PbSb2O6-type calcium metaantimonate, (11-20) face, 8.0 Å film by DFT-r2SCAN → surface energy σ 1.5 J/m^2
B1 cadmium(II) oxide, (0 0 1) face, 7.1 Å film by DFT (LDA) (remark: doubtful) → density of states N(E) averaged over approximately E_F ± 0.2 eV 0.072 states/eV per atom
GeSi₃ in C2/m, #12, Ga substituting for Ge, 1 in 8 by DFT-PBE (remark: doubtful: it includes the strain energy of another functional's geometry) → ΔE_sub 0.5 eV
WC-type MoN in P-6m2 by DFT-r2SCAN → density of states N(E) averaged over approximately E_F ± 0.2 eV 0.540 states/eV per atom, average Fermi velocity 6.373 10⁵ m/s
Heusler LiPd2Ge in Fm-3m, neutral Ge vacancy, 32-atom cell, from the pure elements by DFT-PBEsol → defect formation energy 2.4 eV
hafnium disilicide in Fddd, #70, vanadium substituting for Hf, 1 in 12 by DFT-PBE → lattice parameter a 5.023 Å, unit cell dimension b 8.573 Å, c 8.870 Å, average distance from the impurity site to the 14 nearest atoms 2.902 Å, relative variation of the volume per atom -1.702 %
Zn2SSe in P63mc by PBE0@PBE → computed direct band gap 3.401 eV
B3 beryllium telluride by DFT-PBE → V/N 23 A^3/atom
B1 yttrium mononitride, (0 0 1) face, 14.6 Å film by HSE06@PBE → computed direct band gap 1.327 eV [experimental value: bulk YN (Fm-3m): smallest direct gap 1.45 eV (powder, optical absorption edge)]
ThCu2H2 in P6/mmm, neutral Th vacancy, 30-atom cell by DFT-r2SCAN → mean outward NN displacement Δr around the defect 0.058 Å, maximum change in position of a host atom 0.070 Å
BaPbTi2O6 in I4mm, neutral Li interstitial, 30-atom cell by DFT-PBEsol → computed electronic gap between occupied and empty levels 0.000 eV
yttrium orthoaluminate in R-3c, #167, (11-20) face, 5.3 Å film by DFT-PBEsol → computed bandgap energy 4.0 eV
Ba₂TiSnO₆ in P4mm, #99 by DFT-PBE → computed widest gap in the density of states around E_F 1.911 eV, computed electronic gap between occupied and empty levels 1.911 eV
RbSr₃AsSe₂ in P4/mmm, #123, Sn substituting for As, 1 in 4 by DFT-PBEsol → ΔE_sub 1.6 eV
CoNiSi4 in P4/mmm, Fe substituting for Co, 1 in 4 by DFT-r2SCAN (remark: doubtful: it includes the strain energy of another functional's geometry) → ΔE_sub 0.7 eV
LiCu₃ in I4/mmm, #139, (1 0 0) face, 9.1 Å film by WC → computed bandgap energy 0.0 eV